formula & space group & system & method & result & expt. \\
\hline
MgZnO$_2$ & Pmmn, orthorhombic & +3% biaxial strain in the (100) plane, other dimensions held & HSE06 hybrid DFT & computed smallest direct gap 4.157 eV & MgZnO2 (alloy, P63mc): band gap = 4.5 eV (film) \\
YAlO$_2$S & P4mm, tetragonal & on the lattice of BiAlO2S & HSE06 hybrid DFT & computed smallest direct gap 4.365 eV & - \\
1T-tin diselenide & P-3m1, trigonal & at 2 GPa & r²SCAN+rVV10+SOC & computed smallest direct gap 1.329 eV & SnSe2 (CdI2 type, P-3m1) at ambient pressure: smallest direct gap = 1.97 eV (single crystal, 77 K, allowed direct transitions, optical absorption edge) \\
KNaTl$_2$I$_4$ & P2/m, monoclinic & +1.5% uniaxial strain along [100] & GW (G0W0@r²SCAN) & computed smallest direct gap 4.462 eV & - \\
2H-molybdenum ditelluride & P6$_3$/mmc, hexagonal & -1.5% uniaxial strain along [1-100] & r²SCAN0 & computed smallest direct gap 2.236 eV & unstrained MoTe2 (P63/mmc): smallest direct gap = 1.06 eV (spectroscopic ellipsometry) \\
antifluorite distrontium silicide & - & - & r2SCAN meta-GGA & computed smallest direct gap 0.531 eV & - \\
Ga$_7$NP$_6$ & R3m, rhombohedral & - & HSE06 hybrid DFT & computed smallest direct gap 0.432 eV; hole mass (harmonic mean over directions) 0.264 m_e & - \\
CaZr$_2$SeO$_8$ & Cmmm, orthorhombic & on the lattice of CaZr2TeO8 & DFT-LDA & computed smallest direct gap 1.364 eV & - \\